Cs2NpBr6 [Fm-3m]
functional: LDA+U
largest single-site spin moment (m_max): 3.446 Bohr magnetons

Al3Fe4Mn [P4/mmm, No. 123], uniaxial strain ε = +2% along [001]
functional: PBEsol
largest single-site spin moment (m_max): 1.792 Bohr magnetons
longitudinal stress in uniaxial tension (+) or compression (−): 4.248 GPa

PrKS2 [R-3m, No. 166]
functional: HSE06
largest single-site spin moment (m_max): 1.893 Bohr magnetons

CrNaS2 [P-3m1, No. 164], at the lattice parameters of NaCrSe2
functional: r2SCAN
largest single-site spin moment (m_max): 3.063 Bohr magnetons
M_orb for the most magnetic atomic species: -0.018 Bohr magnetons
measured: unstrained CrNaS2 (O3-type layered, rhombohedral, R-3m): ordered moment = 3 μB (for Cr, quoted experimental value)